cubic In2NPt6 [Fm-3m]
functional: SOGGA
average volume per atom: 15.2 Å³/atom

hexagonal Co5Ti [P-62m]
functional: EAM (force field)
remark: without LO-TO splitting
highest phonon wavenumber at q = 0 (without LO–TO splitting): 329 cm^-1

monoclinic La2Mg [C2/c]
functional: SevenNet-l3i5 (machine-learned potential)
remark: doubtful: it relaxed to a cell whose proportions differ from the given one's by over 8%
formation energy per atom: -0.04 eV/atom

rhombohedral AsMg2Pd3 [R-3m]
functional: HSE06
formation energy per atom: -0.74 eV/atom

HfSnO4 [Cmmm], at 3 GPa
functional: TM
calculated band gap E_g: 2.60 eV

CrVO4-type gallium phosphate [Cmcm]
functional: PET-OMAD-S (machine-learned potential)
average volume per atom: 10.4 Å³/atom
lab value: GaPO4 (P3121): volume = 12.60 Å³/atom (173 K, diffraction)

rhombohedral AlAs4Ga6P3 [R3m]
functional: PET-OMAD-S (machine-learned potential)
isotropic shear modulus μ (Hill approximation): 39.70 GPa
Hill-averaged Young's modulus: 100.2 GPa
elastic modulus C11: 131.4 GPa
elastic modulus C12: 44.11 GPa
elastic modulus C13: 34.99 GPa
elastic modulus C33: 140.8 GPa

orthorhombic Al5Nb3 [Cmmm]
functional: PBEsol
lowest optical phonon frequency at Γ (imaginary shown as negative): 130.4 cm^-1
electron-phonon coupling parameter: 0.263
300 K electron mean free path: 9.809 nm

SnPbCl4 [P-1]
functional: PBEsol
static dielectric constant: 25.4

monoclinic GeN2OSi [Cm], under biaxial strain of +1% in the (001) plane
functional: HSE06
calculated band gap E_g: 5.28 eV

monoclinic ordered Sn0.25Ge0.75S0.25Te0.75 [Pm]
functional: optB88-vdW
remark: doubtful: the gap is so narrow that the bands may be inverted
electron band mass: 0.17 m₀

monoclinic scandium niobate [C2/m]
functional: EV93
electron band mass: 1.09 m₀

orthorhombic Al2Bi3Ga2P [Amm2]
functional: LDA
DOS near E_F (about ±0.2 eV): 0.086 states/eV per atom

hexagonal O5SeTi6 [P-62m]
functional: HSE06
formation energy per atom: -2.12 eV/atom

rhombohedral aluminum monotelluride [R-3m]
functional: LDA
calculated lowest direct band-gap energy E_dir: 1.308 eV

cubic yttrium niobate [F-43m]
functional: PBEsol
polycrystalline Poisson's ratio ν (Hill average): 0.434
polycrystalline P-wave velocity: 6.083 km s⁻¹
polycrystalline transverse sound velocity: 2.082 km s⁻¹
Debye temperature from elastic constants: 222.6 K

orthorhombic IrRhRuW [Pmmm], same cell size and shape as WRuIrCo
functional: PBEsol
DOS near E_F (about ±0.2 eV): 0.443 states/eV per atom
Fermi velocity averaged over the Fermi surface: 5.980 10⁵ m/s
unscreened plasma energy averaged over polarisation directions: 6.078 eV
directionally averaged resistivity–mean free path product: 9.914 10⁻¹⁶ Ω m²

monoclinic Br4VZn [C2/m]
functional: HSE06+D3(BJ)
remark: not the ground state
electron band mass: 0.56 m₀

tetragonal Ca2LiPSe [P4/mmm], under biaxial strain of -4.5% in the (001) plane
functional: PBEsol
lowest optical phonon frequency at Γ (imaginary shown as negative): -84.84 cm^-1

rhombohedral Br6CdGeLi2 [R3]
functional: PBEsol
elastic modulus C13: 21.23 GPa
elastic modulus C33: 46.20 GPa
elastic modulus C44: 13.17 GPa
polycrystalline Poisson's ratio ν (Hill average): 0.316
polycrystalline P-wave velocity: 3.164 km s⁻¹
polycrystalline transverse sound velocity: 1.640 km s⁻¹

orthorhombic Al3AsBP3 [Pmm2], under biaxial strain of -0.5% in the (001) plane
functional: PBEsol
lowest optical phonon frequency at Γ (imaginary shown as negative): 83.50 cm^-1
average lattice thermal conductivity at 300 K: 30.67 W/m·K
isotropic average of the lattice thermal conductivity tensor at 300 K in the absence of isotopic disorder: 30.77 W/m·K

gamma-TiAl [P4/mmm]
functional: PBEsol
DOS near E_F (about ±0.4 eV): 0.900 states/eV per atom

PdNiAuIn [Pmmm], -3% biaxial strain in the (001) plane, other dimensions held
functional: OFR2
remark: doubtful
Fermi velocity averaged over the Fermi surface: 4.343 10⁵ m/s

orthorhombic AgPdZr4 [Cmmm]
functional: rMS-RPBEl
formation energy per atom: -0.32 eV/atom

monoclinic CuO3V [Cm]
functional: PBEsol
formation energy per atom: -1.74 eV/atom

orthorhombic MgO6PbTi2 [Pmm2]
functional: r²SCAN
density: 5.454 g cm⁻³
⟨d_NN⟩: 1.925 angstrom
a-axis lattice constant: 3.754 angstrom
unit-cell parameter b: 7.532 angstrom
lattice parameter c: 4.557 angstrom
mean bond length between the Mg site and its 8 nearest neighbours: 2.487 angstrom

CrRh2Sn [I4/mmm], -2% uniaxial strain along [110]
functional: PBEsol+DMFT
largest screened d-shell local moment in the paramagnetic phase: 3.398 Bohr magnetons
largest instantaneous d-shell magnetic moment: 3.658 Bohr magnetons

rhombohedral Cu3PbSn2 [R32]
functional: PBEsol
average volume per atom: 18.9 Å³/atom

cubic BaCaO6RaSe [F-43m], same cell size and shape as BaRaCaTeO6
functional: r²SCAN+D3(BJ)
remark: without LO-TO splitting
highest phonon wavenumber at q = 0 (without LO–TO splitting): 646 cm^-1

CaMg2Sb2 [P-3m1], +3% biaxial strain in the (0001) plane
functional: GLLB-SC
electron band mass: 0.32 m₀

triclinic zinc orthovanadate [P-1], P = 5 GPa
functional: HSE06
average volume per atom: 11.8 Å³/atom

tetragonal Hg2SnTe4Zn [P-4m2]
functional: PET-OMat-S (machine-learned potential)
average volume per atom: 37.2 Å³/atom